ThCr2Si2-type BaPd2As2, (100) slab, t_film = 4.5 Å; r²SCAN (remark: doubtful: it includes the strain energy of another functional's geometry); surface energy: 0.66 J/m2
tetragonal LiGe (space group I41/a, #88), (110) slab, t_film = 10.5 Å; PBE; density of states within about 0.2 eV of the Fermi energy: 0.275 states/eV per atom
tetragonal Al2PSb (space group P-4m2, #115); PBEsol; atomic volume: 24.6 Å3/atom
hexagonal BN (boron nitride) (space group P-6m2, #187), sheet, 1 monolayer; PBE0@PBE; IP: 7.00 eV
rhombohedral CsKPtCl3Br3 (space group R3m, #160); HSE06@PBE; theoretical largest Eg near the Fermi energy: 2.754 eV; theoretical energy of the lowest unoccupied state relative to the highest occupied state: 2.754 eV
Mo2Te3S (space group Cm); SevenNet-l3i5 (machine-learned potential) (remark: doubtful: it includes the strain energy of another functional's geometry); enthalpy of formation: -0.39 eV/atom
trigonal Al4SeS3 (space group P3m1, #156), neutral selenium interstitial, relative to the pure elements, supercell of 32 atoms; PET-MAD-S 1.6+D3(BJ) (machine-learned potential); energy of formation: -0.19 eV
ZnCdTe2 (space group P-4m2); LDA; unit-cell edge length a: 4.380 Å; c: 6.261 Å
Ti2InC MAX phase, neutral titanium antisite on the indium site, relative to the pure elements, supercell of 32 atoms; LDA; energy of formation: 1.43 eV
tetragonal PbSrTi2O6 (space group P4mm, #99), scandium substitutional on strontium, 1 out of 4; PET-OMat-S (machine-learned potential); substitution energy E_sub: -0.20 eV
orthorhombic TiNbB2 (space group Amm2, #38); r²SCAN; unit-cell edge length a: 3.096 Å; unit-cell edge length b: 3.286 Å; c: 8.647 Å
galena (PbS) (space group Fm-3m); SevenNet-0 (machine-learned potential); Hill-averaged shear modulus GH: 22.78 GPa; VRH Young's modulus: 59.26 GPa; stiffness matrix element C11: 110.3 GPa; stiffness matrix element C12: 19.13 GPa; stiffness matrix element C44: 13.76 GPa; Voigt-Reuss-Hill Poisson ratio ν_VRH: 0.300 [experiment: shear modulus 31.9 GPa (295 K, Voigt-Reuss-Hill average of measured elastic constants), Young's modulus 70.2 GPa (300 K, ultrasonic pulse-echo), C11 127 GPa (rock salt, 300 K), C12 29.8 GPa (galena, single crystal, 298 K), C44 25 GPa (galena, single crystal, 298 K), Poisson's ratio 0.27 (cubic, polycrystal, 293 K)]
trigonal Si6GeSn5 (space group P3m1, #156), gallium substitutional on tin (site 5 of 5), 1 out of 15; PBE; unit-cell edge length a: 4.182 Å; c: 20.94 Å; avg. dopant–NN distance (4 neighbors): 2.511 Å; ΔV/V (per-atom volumes): -1.329 %
Sc6FeSb2 (space group P-62m), Ge substituting for Sb, 1 in 6; PET-OMAD-S (machine-learned potential); substitution energy E_sub: 0.40 eV
hexagonal diamond Si (space group P63/mmc), neutral Si vacancy, 48-atom cell, from the pure elements; SCC-DFTB (tight binding); energy of formation: 4.44 eV [experiment: Si (Fd-3m): vacancy formation energy 3.6 eV (EPR)]
trigonal TaNbN2 (space group P-3m1, #164); SevenNet-l3i5 (machine-learned potential); stiffness matrix element C44: 162.6 GPa; Voigt-Reuss-Hill Poisson ratio ν_VRH: 0.273; longitudinal sound speed in the polycrystalline material: 6.963 km s⁻¹; S-wave velocity of the polycrystalline material: 3.891 km s⁻¹; θD from elastic constants: 579.6 K